Simulation summary

chalcopyrite AlCuSe2, neutral Cu-on-Al antisite defect, 32-atom supercell | PBEsol | mean outward shift of the defect site's first shell of neighbours -0.034 Å | largest shift of a host atom 0.086 Å
Ba3ZrSn2O9 (space group P-3m1) | PBEsol | calculated band gap 2.8 eV
KCsSiF6 (space group F-43m), (110) surface plane, 12.1 Å thick layer | LDA | calculated smallest direct gap 6.775 eV
Sn2AsBr (space group Pmn21) | rev-vdW-DF2 | electron effective mass 0.22 electron masses
ordered Hg0.5Cd0.5Se (space group P3m1), (11-20) surface plane, 4.4 Å thick layer | RPBE (remark: doubtful: it includes the strain energy of another functional's geometry) | surface energy 0.1 J/m²
r-BN (space group R3m), atomically thin sheet, 4 monolayers | HSE06@PBE | calculated smallest direct gap 5.646 eV; vs lab value: BN (hexagonal (h-BN), P63/mmc): smallest direct gap = 6.45 eV (film, doped, 300 K, photocurrent excitation spectroscopy)
In2AlAs3 (space group P3m1), (11-20) surface, 6.4 Å film | PBE+D3(BJ) (remark: doubtful: it includes the strain energy of another functional's geometry) | surface energy 0.7 J/m²
YNbSe4 (space group P2/m), sheet, 3 layers | PBE+D3(BJ) | mean distance to the nearest neighbour 2.625 Å | height between the outermost atoms 15.07 Å | mean spacing of the layers 5.915 Å
NbZrS3Te (space group P3m1), Sc atom occupying a Zr lattice site, 1 out of 4 | PBE+D3(BJ) | substitution energy -0.3 eV
layered LiCoO2 (space group R-3m), Pb substituting for Li, under +2% of biaxial strain in the (0001) plane, 6.25% Pb | PBE | lattice constant a 2.905 Å | lattice constant c 14.38 Å | mean distance from the doped site to its 6 nearest neighbours 2.306 Å | change in volume per atom 3.714 %
GeO (space group P4/nmm), atomically thin sheet, layer number N = 1 | LDA | calculated smallest direct gap 2.057 eV
Al4Sr (space group I4/mmm), Ca atom occupying a Sr lattice site, 1 out of 5 | PBE | substitution energy 0.2 eV
Co (space group Fm-3m), substitutional Pt, 1 out of 27 | LDA | density of states within about 0.4 eV of the Fermi level 1.292 states/eV per atom | spin polarisation near the Fermi level -40.87 % | net spin moment of the cell 40.81 μB | largest spin moment on one atom 1.615 μB
KSbO3 (space group R-3), (11-20) surface plane, 11.0 Å thick layer | PBE+D3(BJ) | electron affinity 3.9 eV
Sb4SeTe5 (space group P1), neutral Se interstitial, 30-atom cell | PBE+D3(BJ) | largest shift of a host atom 0.970 Å
Sn3TiS4Se4 (space group R3m) | PBE+rVV10L (remark: doubtful: it includes the strain energy of another functional's geometry) | formation energy -0.6 eV per atom